First-principles data

[optB88-vdW] LaAu2B2 (I4/mmm): mean atomic volume = 16 A^3/atom
[EAM (force field)] hcp magnesium, +1.5% biaxial strain in the (10-10) plane: strain energy Es = 2.203 meV/atom, ⟨σ∥⟩ (tension positive) = 1.019 GPa
[DFT (PBEsol)] SnAl2 (Fm-3m): wavenumber of the lowest-lying optical phonon at the Brillouin zone centre (negative if imaginary) = 174.1 cm^-1
[DFT (PBEsol)] Ti2TaC3 (P-3m1), on the lattice of ZrTi2C3: (ρλ)_c = 11.79 10⁻¹⁶ Ω m²
[AM05] hcp Re (P63/mmc), +1.2% biaxial strain in the (0001) plane: (ρλ)_c = 4.535 10⁻¹⁶ Ω m², strain energy Es = 9.600 meV/atom, ⟨σ∥⟩ (tension positive) = 8.656 GPa
[r2SCAN+D3(BJ)] rocksalt barium sulfide (Fm-3m): calculated Eg = 2.6 eV [observed: band gap = 3.8 eV (rock salt, indirect)]
[DFT (PBEsol)] Ba3SrCl8 (Pm-3m): calculated Eg = 5.0 eV
[PBEsol+D3(BJ)] CsAu (Pm-3m), -0.5% biaxial strain in the (001) plane: strain energy Es = 0.099 meV/atom, ⟨σ∥⟩ (tension positive) = -0.098 GPa
[MACE-MPA-0 (machine-learned potential)] MoNb (Pm-3m), 1 + 1 superlattice: enthalpy of formation = -0.1 eV atom⁻¹
[DFT (PBE)] Al4P3As (R3m): enthalpy of formation = -0.6 eV atom⁻¹
[DFT (PBEsol)] CuInO2 (R-3m), on the lattice of CuRhO2: electron effective mass m* = 0.53 m_0
[DFT (PBEsol)] WRu2Ta3 (P4/mmm): mean atomic volume = 16 A^3/atom
[DFT (PBE)] AlCuAg2 (P3m1): near-Fermi-level density of states (DOS, window half-width ≈ 0.2 eV) = 0.289 states/eV per atom, mean magnitude of the group velocity on the Fermi surface = 8.708 10⁵ m/s
[GLLB-SC] AlBN2 (Cm): electron effective mass m* = 0.76 m_0
[DFT (PBEsol)] Mg2BaSb2 (P-3m1), on the lattice of BaMg2Bi2: nearest-neighbor distance averaged over all atoms = 3.052 angstrom, average nearest-neighbor distance at the 4-coordinate Sb site = 2.936 angstrom
[PW91] AlInO3 (R3m), +1.2% biaxial strain in the (0001) plane: strain energy Es = 3.193 meV/atom, ⟨σ∥⟩ (tension positive) = 3.641 GPa
[DFT (PBEsol)] Co2RhTa (P4/mmm): a = 3.705 angstrom, lattice constant c = 3.645 angstrom, mass density = 13.33 g/cm3, nearest-neighbor distance averaged over all atoms = 2.599 angstrom
[optB88-vdW] tungsten monoboride (P-6m2): calculated Eg = 0.0 eV [observed: WB (β, orthorhombic Bf CrB-type, Cmcm): band gap = 0 eV (metallic, no gap)]
[WC] Cs2HF (P4/mmm): calculated Eg = 2.4 eV
[hybrid DFT (HSE06)] LuRbS2 (R-3m), on the lattice of RbLaS2: calculated Eg^dir = 3.882 eV
[rev-vdW-DF2] MgSnN2 (R-3m): calculated Eg = 1.9 eV [observed: MgSnN2 (alloy, Fm-3m): band gap = 2.3 eV]
[DFT (PBEsol)] zincblende zinc selenide (F-43m): Poisson's ratio (Hill) = 0.308, polycrystalline longitudinal sound velocity = 4.409 km/s, transverse acoustic velocity vT in polycrystalline form = 2.321 km/s, ΘD (elastic) = 274.1 K [observed: Poisson's ratio = 0.298 (isotropic average of measured elastic constants), longitudinal speed of sound = 4.27 km/s (298 K), transverse speed of sound = 2.46 km/s, Debye temperature = 270 K (calorimetric, T to 0 limit, from fit to heat capacity data)]
[WC] InBPSb (R3m): electron effective mass m* = 0.32 m_0
[DFT (r2SCAN)] NaSbF6 (Fm-3m), at 1.5 GPa: electron effective mass m* = 0.87 m_0